compound, symmetry, case, functional, remark, volume per atom [Å³ per atom], observed
CsRbF2, P4/mmm, -, PET-MAD-S 1.6 (machine-learned potential), -, 25, -
Co1 Lu1 Mn1 O4, "R3m, #160", under biaxial strain of -3% in the (0001) plane, PET-OMat-S (machine-learned potential), -, 12, -
SrAl2B2O7, R32, -, PBE+D3(BJ), -, 14, volume 13.84 Å³/atom (diffraction)
cubic calcium titanium trioxide, "Pm-3m, #221", -, MACE-MPA-0 (machine-learned potential), -, 12, "CaTiO3 (Pnma): volume 11.17 Å³/atom (298 K, diffraction)"
TaWReAsP2, Cm, -, DFT-LDA, -, 15, -
CsCl-type nickel monoaluminide, -, -, GGA-PBE, -, 12, volume 11.96 Å³/atom (diffraction)
Al2 In3 N1 P4, "R3m, #160", -, GFN1-xTB (tight binding), -, 23, -
Al3 As4 B1, "Amm2, #38", -, GGA-PBEsol, -, 21, -
trigonal elemental selenium, -, -, PBE+D3, doubtful: it relaxed to a cell whose proportions differ from the given one's by over 8%, 26, volume 27.10 Å³/atom (diffraction)
Na4 O5 Te1, "P-1, #2", at 4 GPa, PET-OMat-S+D3(BJ) (machine-learned potential), -, 12, Na4 O5 Te1 (P-1) at ambient pressure: volume 11.88 Å³/atom (diffraction)
Ge2ZrTiO6, R3m, +2.4% uniaxial strain along [0001], optB88-vdW, -, 14, -
Cd5 Sn1, "R32, #155", under biaxial strain of -1% in the (0001) plane, GGA-PBE, -, 23, -
α-quartz silicon(IV) oxide, -, under biaxial strain of -1.5% in the (0001) plane, GGA-PBEsol, -, 13, unstrained SiO2 (P3121): volume 12.58 Å³/atom (diffraction)
tetragonal lead(II) titanate, -, under biaxial strain of +1% in the (001) plane, PET-OMat-S (machine-learned potential), -, 14, unstrained PbTiO3 (P4mm): volume 12.63 Å³/atom (diffraction)
Bi2 Ge1 Se2 Te2, "Imm2, #44", -, GGA-PBE, -, 32, -
C2 O6 Ti1, "C222, #21", -, SevenNet-0 (machine-learned potential), -, 12, -